* PdSi2 in C2/m, no. 12: DFT-PBEsol DOS within ~0.2 eV of E_F 0.261 states/eV per atom
* TiHf2Se6 in C2/m, no. 12: DFT (LDA) DOS within ~0.2 eV of E_F 0.118 states/eV per atom
* W5TiNi2 in P-4m2: DFT-r2SCAN DOS within ~0.2 eV of E_F 1.124 states/eV per atom
* In2Rh4HfSi in P4/mmm, no. 123, (001) biaxial strain, ε_∥ = +2%, ε_⊥ = 0: DFT-HSE06 DOS within ~0.2 eV of E_F 0.396 states/eV per atom, strain energy 15.89 meV/atom, ⟨σ_∥⟩ (tension positive) 7.742 GPa
* Co3Bi in I4/mmm: DFT-PBEsol DOS within ~0.2 eV of E_F 1.072 states/eV per atom, mean Fermi velocity ⟨v_F⟩ 2.203 10⁵ m/s, spin polarisation near the Fermi level -43.85 %, Hill-averaged shear modulus G_H 60.97 GPa, Hill-averaged Young's modulus 163.9 GPa, elastic modulus C11 246.2 GPa
* fcc Fe, -1.5% [110] uniaxial strain: DFT (LDA) DOS within ~0.2 eV of E_F 1.215 states/eV per atom, mean Fermi velocity ⟨v_F⟩ 3.351 10⁵ m/s, spin polarisation near the Fermi level -11.69 %, maximum local spin moment 2.325 Bohr magnetons; vs lab value: unstrained Fe (γ, Fm-3m): ordered moment 0.7 μB (for Fe, neutron diffraction)
* SnInCo in P4mm, no. 99, at p = 4 GPa: LAK DOS within ~0.2 eV of E_F 0.402 states/eV per atom, spin polarisation near the Fermi level -14.26 %, maximum local spin moment 1.135 Bohr magnetons
* MoTi in Fd-3m, no. 227: DFT-r2SCAN DOS within ~0.2 eV of E_F 1.507 states/eV per atom, Hill-averaged shear modulus G_H 48.11 GPa, Hill-averaged Young's modulus 132.8 GPa, elastic modulus C11 262.7 GPa, elastic modulus C12 145.4 GPa, elastic modulus C44 42.14 GPa
* Al4Ni in I4/m, no. 87: OFR2 DOS within ~0.2 eV of E_F 0.417 states/eV per atom
* Pt2Ag5 in I4/mmm, no. 139, constrained to the Ag5Cu2 lattice: DFT-PBEsol DOS within ~0.2 eV of E_F 0.590 states/eV per atom
* SnSc5ZrAl in Amm2, no. 38: DFT-PBEsol DOS within ~0.2 eV of E_F 1.564 states/eV per atom
* AlCuCo in I4mm, no. 107, +1.5% [100] uniaxial strain: DFT-PBEsol DOS within ~0.2 eV of E_F 0.502 states/eV per atom, mean Fermi velocity ⟨v_F⟩ 3.721 10⁵ m/s
* Ga3Co2Mg2 in C2/m, no. 12: DFT-r2SCAN DOS within ~0.2 eV of E_F 0.552 states/eV per atom
* Ti2AlAuO6 in P4/mmm, no. 123, at p = 6 GPa: DFT-PBEsol (remark: doubtful: the average over energy may be far from the value at the Fermi level itself, and can even change the other way) DOS within ~0.2 eV of E_F 0.216 states/eV per atom
* Co3Mo3Nb in P-6m2, no. 187, -2.25% [11-20] uniaxial strain: DFT-PBEsol DOS within ~0.2 eV of E_F 0.964 states/eV per atom, strain energy 7.640 meV/atom, axial stress under uniaxial loading (tensile positive) -8.701 GPa
* TaNTe in P4/nmm, no. 129: DFT (LDA) DOS within ~0.2 eV of E_F 0.516 states/eV per atom
* CsCl-type InPd, +1.2% biaxial strain parallel to (110): GAM DOS within ~0.2 eV of E_F 0.346 states/eV per atom, mean Fermi velocity ⟨v_F⟩ 10.17 10⁵ m/s, strain energy 2.924 meV/atom, ⟨σ_∥⟩ (tension positive) 2.337 GPa
* Cu2Mg2Si3 in C2/m, no. 12: DFT-r2SCAN DOS within ~0.2 eV of E_F 0.261 states/eV per atom
* NbRbCsCl4Br2 in I-4m2, no. 119, +1.5% [001] uniaxial strain: DFT (LDA) DOS within ~0.2 eV of E_F 1.169 states/eV per atom
* GaCoFeV in F-43m, no. 216: DFT-PBEsol DOS within ~0.2 eV of E_F 0.822 states/eV per atom, mean Fermi velocity ⟨v_F⟩ 1.487 10⁵ m/s, spin polarisation near the Fermi level 80.34 %, maximum local spin moment 0.549 Bohr magnetons, MCA energy (positive for easy-axis anisotropy) 0.000 meV/atom, magnetocrystalline anisotropy energy density (positive for an easy axis) 0.000 MJ/m³
* Co4Ir2MoNb in Cmmm, no. 65: DFT-PBEsol DOS within ~0.2 eV of E_F 0.822 states/eV per atom, spin polarisation near the Fermi level 5.20 %, maximum local spin moment 0.082 Bohr magnetons
* BiZrLu in P4/nmm, no. 129: WC DOS within ~0.2 eV of E_F 0.827 states/eV per atom
* Pb4Au3CuLa2 in P-4m2, no. 115: WC (remark: doubtful) DOS within ~0.2 eV of E_F 0.384 states/eV per atom
* Fe3MnSi4 in R3, no. 146: DFT-r2SCAN DOS within ~0.2 eV of E_F 0.562 states/eV per atom, spin polarisation near the Fermi level -78.27 %, maximum local spin moment 2.009 Bohr magnetons
* Ta2NiSi2 in P4/mbm: TM DOS within ~0.2 eV of E_F 0.557 states/eV per atom
* HfTi2Cu in P4/mmm: PBEsol+SOC DOS within ~0.2 eV of E_F 0.950 states/eV per atom
* Zr4Pd5In in P4/mmm, +2% uniaxial strain along [110], other dimensions held: DFT-r2SCAN DOS within ~0.2 eV of E_F 0.894 states/eV per atom, strain energy 3.806 meV/atom, axial stress under uniaxial loading (tensile positive) 3.157 GPa
* AlMn2B2 MAB phase in Cmmm, no. 65, +2.4% biaxial strain parallel to (001): DFT (LDA) DOS within ~0.2 eV of E_F 0.672 states/eV per atom, spin polarisation near the Fermi level 11.78 %, maximum local spin moment 0.399 Bohr magnetons; vs lab value: unstrained AlMn2B2 (Cmmm): ordered moment 0.71 μB (for Mn, at 1.6 K, by neutron diffraction)
* Ti3SnC2Se2 in P3m1, no. 156, at p = 6 GPa: SCAN DOS within ~0.2 eV of E_F 0.362 states/eV per atom
* SnBa in P63/mmc, no. 194: mBEEF (remark: doubtful) DOS within ~0.2 eV of E_F 0.936 states/eV per atom, mean Fermi velocity ⟨v_F⟩ 4.354 10⁵ m/s
* Ge2SiC in R-3m, no. 166: GFN1-xTB (tight binding) DOS within ~0.2 eV of E_F 0.513 states/eV per atom
* TiIrCoCu in F-43m, on the lattice of TiIrCoAl: WC DOS within ~0.2 eV of E_F 1.097 states/eV per atom, mean Fermi velocity ⟨v_F⟩ 2.019 10⁵ m/s, spin polarisation near the Fermi level -59.27 %, maximum local spin moment 0.727 Bohr magnetons